DFT results

Formula & Symmetry & Theory & Remark & Average volume per atom [A^3/atom] & experimental value \\
\hline
Cs4IrRhBr10 & I4/mmm & PET-OMat-S (machine-learned potential) & - & 40.1 & - \\
RuCuPt3Al2 & I4mm & r²SCAN & - & 14.3 & - \\
PdLa2O2 & No. 139 & r2SCAN+D3(BJ)-ATM & - & 20.4 & - \\
LiRbGeF6 & No. 149 & r²SCAN & - & 15.4 & - \\
Ta7Se12 & No. 12 & r2SCAN+D3(BJ) & - & 20.9 & - \\
AlZnSrBa & No. 160 & MACE-MPA-0 (machine-learned potential) & doubtful: it relaxed to a cell whose proportions differ from the given one's by over 8% & 38.6 & - \\
MgPb7Se4S4 & Cm & PET-OMAD-S (machine-learned potential) & - & 26.1 & - \\
Nb3K2RbO9 & No. 156 & r²SCAN & - & 13.2 & - \\
In2CuAu8 & No. 71 & PBEsol & - & 18.0 & - \\
AgLa2As & No. 63 & r²SCAN & - & 30.3 & - \\
YAgS2 & P-421m & BEEF-vdW & - & 22.4 & - \\
Y4Lu4C3N & C2/m & PBEsol & - & 20.5 & - \\
ReMo3WS10 & No. 8 & r2SCAN+D3(BJ) & - & 17.9 & - \\
Mo3TaSe8 & No. 25 & GFN1-xTB (tight binding) & - & 19.5 & - \\
ScYLa2O6 & No. 187 & r²SCAN & - & 19.7 & - \\
Cu2Pt & No. 141 & PET-OMat-S (machine-learned potential) & - & 13.2 & - \\
Mn2ZrB2 & No. 139 & SevenNet-0 (machine-learned potential) & - & 10.7 & - \\
In3Zr & No. 139 & PBEsol & - & 21.8 & - \\
Sb2Se3 & No. 12 & r2SCAN+D3(BJ) & - & 27.1 & Sb2Se3 (Pnma): volume 26.92 Å³/atom (diffraction) \\
In4AlP3SbAs & Cm & r²SCAN & - & 26.8 & - \\
Ag3CuGe2S6 & No. 1 & HSE06 & - & 21.4 & - \\
AuNiPd2 & No. 166 & EAM (force field) & - & 14.6 & - \\
scheelite NbLuO4 & - & HSE06 & - & 11.9 & - \\
Ga3InAl2As2Sb4 & No. 5 & r²SCAN & - & 22.6 & - \\